DFT results

crystal & space group & case & theory & result & experimental value \\
\hline
orthorhombic Al4FeRu & #22 & (311) face & r²SCAN & E_surf 1.84 J/m2 & - \\
orthorhombic Cd3Cs2Te4 & #72 & - & HSEsol & V/N 37.6 Å^3/atom & volume = 37.08 Å³/atom (diffraction) \\